First-principles data

| Formula | Symmetry | Theory | Remark | Result | lab value |
|---|---|---|---|---|---|
| SnCuF$_{6}$ | P$\bar{1}$, no. 2 | r2SCAN+rVV10 | - | volume 12.5 Å³/atom | volume = 13.44 Å³/atom (diffraction) |
| Li2AgBiBr6 | R3 | DD-RSH-CAM+SOC | doubtful: the step to a band edge, which was taken from another method's bands, may not hold here | theoretical smallest direct gap 3.630 eV | - |